Calculated properties

| formula | case | theory | computed minimum direct band gap [eV] | observed |
|---|---|---|---|---|
| palmierite-type V2Sr3O8 | +1.5% (0001) biaxial strain | B1WC | 5.363 | unstrained V2Sr3O8 (R-3m): band gap = 3.75 eV (powder, UV-vis diffuse reflectance) |